LiAg3Si2O6 (Pca21), temperature: 300 by HSE06 -> lattice thermal conductivity along c at 300 K by the Boltzmann equation in HSE06 0.89 W/(m K)
ordered Sn0.5Si0.5Se2 (I-4) by r2SCAN -> bulk modulus 18 GPa
TlPt3O6 (Cmmm), spin-orbit: if heavy by the bands' velocities (r2SCAN, with PBEsol's spin-orbit correction) -> plasma energy in r2SCAN, with any correction for spin-orbit coupling 2.14 eV
NaLuMg6S8 (Immm) by Boltzmann equation in r2SCAN -> ratio of the lattice thermal conductivity in r2SCAN at 300 K in the best direction to that in the worst 1.1, lattice thermal conductivity in r2SCAN at 300 K in the worst direction 4.24 W/(m K), mean width of the phonons, as a share of their frequency, in r2SCAN at 300 K 2.0 %, mean lattice thermal conductivity at 300 K by the Boltzmann equation in r2SCAN 4.48 W/(m K)
VO2 (vanadium(IV) oxide) (Pbcn) by r2SCAN -> largest atomic moment 1.17 μB, magnetisation 0.40 T, size of the spin polarisation at Fermi level 100 %, lead of parallel spins over the best other order 10 meV per magnetic atom
Ti2In5 (P4/mbm) by r2SCAN -> density 7.37 g/cm³, energy above competing phases -101 meV/atom, cohesive energy 3.30 eV/atom, states at Fermi level 0.37 per eV per atom
PtSnO4 (110) (P2/c) by r2SCAN -> surface energy 1.42 J/m²
AlN (aluminium nitride) (I-43d) by r2SCAN -> electronic permittivity 4.96, lowest optical vibration at Γ 217 cm⁻¹, highest vibration at Γ, with the longitudinal shift 882 cm⁻¹, mean frequency of the polar vibrations 371 cm⁻¹; vs experiment: AlN (P63mc): electronic permittivity 4.6
RbMgBO3 (P213) by r2SCAN -> formation energy -2.62 eV per atom
NaW3Te3 (C2/m) by r2SCAN+rVV10 -> density 8.44 g/cm³, energy above competing phases 36 meV/atom, cohesive energy 5.10 eV/atom
Ta3Cr8Al (P3m1) by the Boltzmann equation for a metal (on r2SCAN's electron-phonon coupling, with PBEsol's spin-orbit correction) -> mean free path of electrons at 300 K in r2SCAN, with any correction for spin-orbit coupling 5.2 nm, phonon-limited resistivity at 300 K 44.47 μΩ cm, resistivity at 300 K of a square wire 8 nm wide in r2SCAN, with any correction for spin-orbit coupling 59.0 μΩ cm, Drude lifetime of the electrons at 300 K in r2SCAN, with any correction for spin-orbit coupling 13.8 fs, ratio of the highest to the lowest resistivity by direction in r2SCAN, with any correction for spin-orbit coupling 1.66, phonon-limited resistivity at 300 K along the best direction in r2SCAN, with any correction for spin-orbit coupling 38.55 μΩ cm
CrFe2B12 (Pnnm) by r2SCAN -> density 4.50 g/cm³, energy above competing phases 7 meV/atom, cohesive energy 5.96 eV/atom, states at Fermi level 0.13 per eV per atom
K2CdSiTe2Se2 (Fmm2) by r2SCANh -> electronic permittivity 5.15, lowest optical vibration at Γ 53 cm⁻¹, highest vibration at Γ, with the longitudinal shift 413 cm⁻¹
W4FeB4 (Amm2) by r2SCAN -> volume 10.3 Å³ per atom
RuMo2Se4 (P-1) by r2SCAN+rVV10 -> bulk modulus 53 GPa
InAlOCl (Pmmn) by r2SCAN -> volume 21.0 Å³ per atom
Co2GaAl (Fm-3m) by r2SCAN -> magnetic moment 0.00 μB per atom
BaIn2Se2 (R-3m) by HSE06 -> calculated band gap 1.21 eV
Sn3TaSe2 (P63/mmc) by r2SCAN -> ratio of the second-greatest to the greatest of the three principal plasma energies 1, share of sunlight that a flat surface absorbs 29 %, transmittance of daylight through a film 10 nm thick 22 %, plasmonic quality −ε1/ε2 at 633 nm 0.36, reflectance at 633 nm 75 %, contrast of the reflectance between polarisations at 633 nm 18 points
ZrSi2O6 (C2/c) by HSE06 -> calculated least direct gap 6.88 eV
Ga2Al3Sb3Te3 (P1) by r2SCAN+rVV10 with the gap of HSE06, with independent particles -> highest principal long-wave refractive index 3.22, energy of the single oscillator that stands for its dispersion 3.7 eV
TaGaAl2 (I4/mmm) by PBEsol -> magnetic moment 0.00 μB per atom
VRuIr6 (Fm-3m) by r2SCAN -> magnetic moment 0.07 μB per atom
3C-SiC (F-43m) by r2SCAN -> electronic permittivity by r2SCAN 6.51; vs experiment: electronic permittivity 6.52